DFT results

yttrium chromium molybdenum nitride YCrMoN4 (#11) by DFT (r2SCAN) -> ΔE_f -0.94 eV atom⁻¹
P2S7 (P-1) by diffusion Monte Carlo on cohesion (with LDA's fixed nodes, against r2SCAN+rVV10) -> DMC correction to the cohesive energy -0.27 eV atom⁻¹
NiCr2GeO6 (R3) by r2SCAN+U -> ΔE_f -2.00 eV atom⁻¹
scandium germanide Sc2Ge5 (#25) by DFT (r2SCAN) -> ΔE_f -0.48 eV atom⁻¹
MgMoO4 (P-1) by DFT (r2SCAN) -> ΔE_f -2.49 eV atom⁻¹; vs experiment: MgMoO4 (C2/m): formation enthalpy -329.9 kcal/mol (298 K)
beryllium nitride Be3N2 (#36) by DFT (r2SCAN) -> ΔE_f -1.00 eV atom⁻¹; vs experiment: Be3N2 (Ia-3): formation enthalpy -588.5 kJ/mol (298 K)
ScZnGe2 (P4/nmm), no spin by DFT (r2SCAN) -> average volume per atom 17.2 Å^3/atom
barium gallium tungsten nitride Ba3GaWN5 (#12), spin-restricted by DFT (r2SCAN) -> ΔE_f -0.95 eV atom⁻¹
Bi2O2Se (#139) by DFT (r2SCAN) -> elastic shear modulus 27 GPa, tensile modulus 74 GPa; vs experiment: Young's modulus 59.9 GPa
hafnium zinc germanide HfZnGe2 (#139) by a learned potential, on a structure that the potential relaxed and DFT didn't -> mean atomic volume of the structure optimised with a machine-learned potential and not with DFT 16.75 Å^3/atom, formation energy from a machine-learning potential on its own relaxed structure without DFT relaxation -0.251 eV atom⁻¹, machine-learned force field energy above the hull of competing phases (MLFF-optimised geometry, not optimised by DFT) 153 meV per atom
Rb4Ti2NH2OF15 (P1) by hybrid DFT (HSE06) -> calculated band gap E_g 5.01 eV
ruthenium rhenium oxide RuRe2O6 (#14) by DFT (r2SCAN) (remark: the magnetic order is undecided) -> magnetization M 0.00 μ_B/atom
K3TiMn2Sb3Te (Cm) by r2SCAN+rVV10 -> magnetization M 0.00 μ_B/atom
strontium scandium oxide SrSc2O4 (#11) by DFT (r2SCAN) -> ΔE_f -3.61 eV atom⁻¹
bismuth tin telluride Bi2SnTe6 (#13), spin-restricted by r2SCAN+rVV10 -> ΔE_f -0.16 eV atom⁻¹
manganese nickel silicide Mn2Ni3Si3 (#229) by DFT (r2SCAN) -> average volume per atom 11.8 Å^3/atom
T′-La2CuO4 (I4/mmm), (103) surface by DFT (r2SCAN) (remark: may be polar) -> E_surf 1.04 J/m^2
tungsten nickel phosphide WNiP (#189), anion: P by DFT (r2SCAN) -> reaction energy for hydrolysis to PH3 0.05 eV per H₂O
Fe32AsS31 (P4mm) by a Pourbaix diagram (r2SCAN, with tabulated energies of ions and oxides) -> worst-case fractional loss of atoms except O and H by dissolution or volatilisation at pH 0 for potentials from −0.2 to 0.2 V 100 %, volume of oxygen-bearing solid products relative to the original volume at the maximum Pourbaix decomposition energy (pH 0, −0.2 to 0.2 V) 0.00, largest thermodynamic driving force for aqueous decomposition at pH 0 over the −0.2 to 0.2 V potential window 0.43 eV atom⁻¹
titanium cobalt germanide TiCoGe (#62) by DFT (r2SCAN) -> bulk modulus B_0 158 GPa
potassium molybdenum nitride K3MoN3 (#63), (011) face by DFT (r2SCAN) -> E_surf 0.77 J/m^2
Fe3RhO6 (Pna21) by r2SCAN+U -> ρ 5.64 g cm⁻³, E_compound − E_competing phases 33 meV per atom
HgGe2Bi2 (#6) by r2SCAN+rVV10 -> ρ 8.79 g cm⁻³, E_compound − E_competing phases 37 meV per atom, E_coh 2.75 eV atom⁻¹, DOS(E_F) 0.12 per eV per atom
rubidium strontium bromide RbSrBr3 (#63) by DFT (r2SCAN) -> bulk modulus B_0 17 GPa